Calculated properties

With DFT-r2SCAN, we obtain for Au2 Cs3 P2 Rb1 (Pm, #6) a mean bond length at the Cs site for 15-fold coordination of 3.928 Å. Calculations on orthorhombic SiS2 (Ibam) (-1.5% uniaxial strain along [100]) with PBEsol+D3(BJ) (remark: doubtful: it relaxed to a cell whose proportions differ from the given one's by over 8%; without LO-TO splitting) yield a top zone-centre optical mode of 617 cm-1. Measurements on unstrained SiS2 (bulk chain structure of edge-sharing tetrahedra, Ibam) find a highest zone-centre phonon of 630 cm⁻¹ (Raman). With BLYP, we obtain for K2Li2SSe (P4mm) (remark: without LO-TO splitting) a top zone-centre optical mode of 370 cm-1. Calculations on Al1 Cd1 La2 (Cmmm, #65) with DFT-PBEsol yield a density of states N(E) averaged over approximately EF ± 0.4 eV of 0.822 states/eV per atom.